DFT results

Within GGA-PBEsol, the (100) surface of tetragonal Ag2CdSiTe4 [I-42m] (6.3 Å slab) is found to have an electron affinity of 3.66 eV. Within LDA, the (101) surface of tetragonal Mg-Pt-Au compound Mg3PtAu2 [P4/mmm] (12.1 Å slab) is found to have a work function φ of 4.05 eV. Within r2SCAN0, a nitrogen-on-oxygen substitution (site 5 of 5) in triclinic NaTePO5 [P-1] (substituted fraction x = 1/20) (remark: doubtful) is found to have a calculated width of the largest electronic gap close to EF of 3.307 eV. In the lab, undoped NaTePO5 (P-1) shows a band gap of 3.83 eV (powder, 298 K, UV-vis-NIR diffuse reflectance). The (11-20) surface of Sc4InSnC2 [P-6m2] (6.6 Å film) was studied in r2SCAN+SOC (remark: doubtful: it includes the strain energy of another functional's geometry), where its surface energy equals 1.46 J/m². rhombohedral Ba4Cd4P4BrCl3 [R3m] was studied in PET-MAD-S 1.6+D3(BJ) (machine-learned potential), where its G_VRH equals 8.64 GPa, its aggregate Young's modulus Y (VRH) equals 23.55 GPa, its c11 equals 71.16 GPa, its c12 equals 22.17 GPa, its c13 equals 15.44 GPa and its c33 equals 32.12 GPa. Within r²SCAN, a tin-on-aluminum substitution in rhombohedral Mo-Co-Al compound Mo3Co3Al2 [R32] (substituted fraction x = 1/8) is found to have a substitutional energy of 1.21 eV. The (010) surface of orthorhombic Ag2GeSTe2 [Cmc2_1] (10.9 Å slab) was studied in GGA-PBEsol, where its electron affinity equals 4.83 eV. An antimony-on-tantalum substitution (site 3 of 4) in monoclinic tantalum molybdenum selenide (Ta4MoSe10) [Cm] (substituted fraction x = 1/12) was studied in HSE06+D3(BJ) (remark: doubtful: the cell isn't fully relaxed), where its substitutional energy equals 4.10 eV. HgZn7S4Te4 [P3m1] was studied in B3LYP, where its calculated width of the largest electronic gap close to EF equals 0.588 eV and its calculated energy of the lowest unoccupied state relative to the highest occupied state equals 0.588 eV. A niobium-on-tantalum substitution in monoclinic tantalum molybdenum arsenide (TaMoAs4) [Cm] (substituted fraction x = 1/6) was studied in BEEF-vdW, where its substitutional energy equals -0.30 eV. tetragonal AgTaF6 (silver hexafluorotantalate) [P4_2/mcm] was studied in r²SCAN, where its unit-cell parameter a equals 5.005 Å and its unit-cell edge length c equals 9.335 Å. As measured, it has a = 4.995, c = 9.605 Å (diffraction). Within HISS, the (100) surface of tetragonal Cs2MnF2Cl4 [I4/mmm] (3.4 Å slab) is found to have an E_vac − E_VBM of 7.93 eV. Within HSE, triclinic hafnium niobium carbide (Hf2Nb7C6) [P1] (remark: doubtful: it includes the strain energy of another functional's geometry) is found to have a ΔH_mix relative to Hf3C2 (R-3m) and Nb3C2 (R-3m) of -21.31 meV per atom. Within rVV10, an atomically thin sheet of rhombohedral hafnium titanium tin sulfide (HfTiSnS6) [R3] (1-layer-thick film) is found to have a formation energy of -1.06 eV per atom. Within r2SCAN+SOC, an oxygen-on-nitrogen substitution (site 3 of 3) in triclinic Ga8N3P3Sb2 [P1] (substituted fraction x = 1/6) is found to have an electronic DOS in a window of about ±0.4 eV centered on the Fermi energy of 0.101 states/eV per atom. Within HSE, a neutral tin monovacancy (site 2 of 3) in monoclinic Mg-Pd-Sn compound Mg4Pd2Sn5 [P2/m] (cell size N_atoms = 33) is found to have an electronic DOS in a window of about ±0.4 eV centered on the Fermi energy of 0.303 states/eV per atom. A neutral aluminum-on-niobium antisite (site 3 of 3) in trigonal niobium chromium aluminum carbide (Nb3CrAl2C2) [P3m1] (cell size N_atoms = 32) was studied in optB88-vdW, where its electronic DOS in a window of about ±0.4 eV centered on the Fermi energy equals 0.491 states/eV per atom. Within r2SCANh, an iron-on-nickel substitution in rhombohedral NiB2SiO6 [R-3] (substituted fraction x = 1/7) is found to have a total magnetic moment per cell of 16 Bohr magnetons and a highest spin magnetic moment among all atomic sites of 3.638 Bohr magnetons. Within optB86b-vdW, the (100) surface of IrCu8 [I4/mmm] (7.6 Å film) (remark: doubtful: it includes the strain energy of another functional's geometry) is found to have a surface energy of 1.91 J/m². Within MACE-MPA-0 (machine-learned potential), neutral copper in an interstitial position in monoclinic strontium zinc fluoride (SrZn2F6) [C2/m] (36-atom simulation cell, with respect to the elemental phases) (remark: doubtful) is found to have a defect formation enthalpy ΔHf of 2.40 eV. The (010) surface of monoclinic palladium nickel telluride (Pd2NiTe6) [C2/m] (4.0 Å slab) was studied in GGA-PBEsol, where its work function φ equals 4.84 eV. Within HSE, a (101)-cut slab of Ru-Pt-Al compound Ru2PtAl3 (film thickness ~11 Å, {310}-oriented with respect to the parent cubic axes, Si in place of the outermost Al) is found to have a work function φ of 4.29 eV. In4As3PS8Se8 [C2] was studied in r²SCAN, where its V/N equals 27.9 Å^3/atom. Within GGA-PBEsol, orthorhombic Nb2C (niobium hemicarbide) [Pnnm] is found to have a V/N of 13.7 Å^3/atom. Sr4Mg3Al [P4/mmm] was studied in r2SCAN+rVV10 (remark: doubtful: it includes the strain energy of another functional's geometry), where its formation energy equals -0.07 eV per atom. Within vdW-DF3-opt2, the (100) surface of AgCuSb [P4/nmm] (12.5 Å film) is found to have an electronic DOS in a window of about ±0.2 eV centered on the Fermi energy of 0.355 states/eV per atom. A (110)-cut slab of Ca-Pd-Au compound Ca3Pd2Au (t ≈ 7 Å, outermost Au atoms replaced with Ag) was studied in GGA-PBEsol, where its mean nearest-neighbour (NN) spacing equals 2.938 Å, its distance between the outermost atomic planes equals 5.050 Å and its distance from a substituted site to the nearest host atom in the film equals 3.013 Å. A tungsten-on-copper substitution (next to 4 Al and 4 Cu) in β1-Cu3Al [Fm-3m] (substituted fraction x = 1/24) was studied in OFR2 (remark: doubtful: it includes the strain energy of another functional's geometry), where its substitutional energy equals 1.89 eV. Within GGA-PBEsol, the (100) surface of orthorhombic ordered CdSe0.4Te0.6 [Imm2] (6.7 Å slab) is found to have an electron affinity of 3.91 eV. Within HSE, the (100) surface of perovskite YGaO3 [Pnma] (11.1 Å slab) is found to have a calculated energy gap of 4.36 eV. The (100) surface of orthorhombic barium mercury antimonide (Ba2HgSb2) [Cmc2_1] (9.7 Å slab) was studied in GGA-PBEsol, where its E_vac − E_VBM equals 3.70 eV. The (110) surface of cubic Y-Cu-Ga compound Y2CuGa [Fm-3m] (12.3 Å slab) was studied in LDA (remark: doubtful), where its electronic DOS in a window of about ±0.2 eV centered on the Fermi energy equals 0.759 states/eV per atom.